Experiment gives HfTiO4 (orthorhombic alpha-PbO2 type, disordered, Pbcn) a formation enthalpy of -2034 kJ/mol, or -3.513 eV/atom (powder, 298 K, oxide-melt solution calorimetry with tabulated oxide enthalpies).
Task: estimate the GGA-PBEsol result for ordered Hf0.5Ti0.5O2 in I-4m2.
Answer: formation energy -3.4 eV/atom

Task: estimate the GFN1-xTB (tight binding) result for hcp Ag in P63/mmc (remark: without LO-TO splitting).
Answer: highest zone-center phonon frequency 161 cm-1

Q: What does GGA-PBEsol give for CaMg2Sb2 (calcium magnesium antimonide) in P-3m1 (on the lattice of CaMg2Bi2)?
A: The lowest optical phonon at the zone centre (negative if imaginary) is 72.25 cm⁻¹.

Q: What does r2SCAN+rVV10 give for Re2SSe3 in P3m1?
A: The density of states within about 0.2 eV of the Fermi level is 0.703 states/eV per atom.

Q: What does HSE give for ordered ZrS1.25Se0.75 in P3m1?
A: The theoretical smallest direct gap is 1.426 eV.

Task: estimate the GGA-PBEsol result for Pb2ZrRuO6 (lead zirconium ruthenium oxide) in C2/m.
Answer: density of states within about 0.2 eV of the Fermi level 0.297 states/eV per atom, spin polarisation near the Fermi level -94.79 % and largest spin moment on one atom 1.056 μB

Q: What does PBE+D4 give for InTe (indium telluride) in P-6m2 (+1.5% biaxial strain in the (0001) plane) (remark: without LO-TO splitting)?
A: The highest zone-center phonon frequency is 197 cm-1.

Task: estimate the SCAN result for Ca2TiNbO6 (calcium titanium niobium oxide) in P4/mmm (remark: doubtful: the k-mesh, or the interpolation on it, may be too coarse).
Answer: density of states within about 0.2 eV of the Fermi level 0.190 states/eV per atom

Task: estimate the MACE-MPA-0 (machine-learned potential) result for ordered ZnGa0.5Al1.5O4 in R-3m.
Answer: volume 10 Å³/atom

Task: estimate the PBE0@PBE result for GeF2 in Pnma.
Answer: theoretical smallest direct gap 6.187 eV

Task: estimate the PBE+D3(BJ) result for ordered Hf0.75Zr0.25Se0.75S0.25Te in Cm (+1.6% uniaxial strain along [010], other dimensions held).
Answer: density of states within about 0.4 eV of the Fermi level 0.210 states/eV per atom, energy relative to the unstrained cell 1.557 meV/atom and uniaxial stress, positive in tension 1.319 GPa

Task: estimate the PBE+D4 result for Sr2Hg2CTe in P-6.
Answer: density of states within about 0.4 eV of the Fermi level 0.288 states/eV per atom

Q: What does GGA-PBE give for alpha-NiS?
A: The density of states within about 0.2 eV of the Fermi level is 0.626 states/eV per atom and the mean Fermi velocity is 3.628 10⁵ m/s.

Task: estimate the GGA-PBEsol result for TiSn3O6 (titanium tin oxide) in P4/mmm.
Answer: hole mass (harmonic mean over directions) 0.374 m_e

In experiments on unstrained CeRu2Si2 (I4/mmm), the volume is 17.15 Å³/atom (diffraction).
Q: What does r²SCAN give for CeRu2Si2 (cerium ruthenium silicide) in I4/mmm (-1% biaxial strain in the (001) plane)?
A: The volume is 17 Å³/atom.

Q: What does GGA-PBEsol give for SiO2 in C2 (+2.4% shear strain between [100] and [010])?
A: The mean distance to the nearest neighbour is 1.622 Å, the shortest distance from O to its first shell of neighbours is 1.611 Å and the longest distance from O to its first shell of neighbours is 1.645 Å.

Q: What does PET-OMat-S (machine-learned potential) give for a sheet of Hf6S10TeSe (+3% biaxial strain in its plane)?
A: The energy relative to the unstrained cell is 18.66 meV/atom and the mean in-plane stress, positive in tension is 2.393 N/m.

Q: What does PET-OMAD-S (machine-learned potential) give for Ag2Ge2O3 in R-3m (at 6 GPa)?
A: The lowest optical phonon at the zone centre (negative if imaginary) is -155.4 cm⁻¹.

In the lab, SnSe2 (P-3m1) shows a = 3.811 Å (CdI2 type (C6)) and a density of 6.01 g/cm³ (trigonal).
Q: What does PBE+D3(BJ) give for CdI2-type SnSe2?
A: The lattice constant a is 3.842 Å, the lattice constant c is 6.008 Å, the density is 5.983 g/cm³, the mean distance to the nearest neighbour is 2.731 Å, the shortest distance from Se to its first shell of neighbours is 2.731 Å and the longest distance from Se to its first shell of neighbours is 2.731 Å.

Q: What does GGA-PBEsol give for LiRu3Si2 (lithium ruthenium silicide) in P6/mmm (on the lattice of YRu3Si2)?
A: The net magnetic moment is 0.3 μB/atom.

Q: What does MS2 give for a sheet of VAsBr (on the lattice of TaAsBr) (remark: doubtful)?
A: The work function is 4.3 eV.

Task: estimate the r2SCANh result for Pb3ZrTi2O9 (lead zirconium titanium oxide) in Pm.
Answer: theoretical smallest direct gap 3.365 eV

Task: estimate the GGA-PBE result for Ge2SiC in Pmm2.
Answer: lattice constant a 3.230 Å, lattice constant b 3.793 Å, lattice constant c 5.335 Å, density 4.710 g/cm³ and mean distance to the nearest neighbour 2.083 Å

Q: What does GGA-PBE give for the Ni-Zn-Sn compound NiZnSn8 in C222 (-0.75% biaxial strain in the (100) plane)?
A: The longest distance from Zn to its first shell of neighbours is 2.941 Å and the strain normal to the (100) plane is 0.758 %.

Q: What does GFN1-xTB (tight binding) give for AlB3N2P2 in P-6m2 (remark: doubtful: it relaxed to a cell whose proportions differ from the given one's by over 8%)?
A: The volume is 11 Å³/atom.

Task: estimate the Stillinger-Weber (force field) result for Cd3HgSe2Te2 in Pmm2.
Answer: lowest optical phonon at the zone centre (negative if imaginary) 47.46 cm⁻¹

Task: estimate the DFT-LDA result for Cs2PdAuF6 in Fm-3m.
Answer: volume 16 Å³/atom

Task: estimate the PBE+D3(BJ) result for Cd2SeTe in R3m.
Answer: elastic constant C33 71.67 GPa and elastic constant C44 11.48 GPa

Task: estimate the GGA-PBE result for WZrSi2O8 in Pm.
Answer: density of states within about 0.4 eV of the Fermi level 0.229 states/eV per atom

Task: estimate the GGA-PBE result for NbCr2RuCN in Pm (+2% biaxial strain in the (001) plane, other dimensions held).
Answer: density of states within about 0.4 eV of the Fermi level 0.730 states/eV per atom, energy relative to the unstrained cell 13.98 meV/atom and mean in-plane stress, positive in tension 9.418 GPa

Q: What does GGA-PBE give for ordered Sn0.625Si0.375 in P-43m?
A: The density is 4.696 g/cm³, the mean distance to the nearest neighbour is 2.674 Å, the lattice constant a is 6.212 Å and the mean distance from the Sn site to its 4 nearest neighbours is 2.713 Å.

Q: What does GGA-PBEsol give for FeCoSi4 (iron cobalt silicide) in R-3m (at 10 GPa)?
A: The volume is 12 Å³/atom.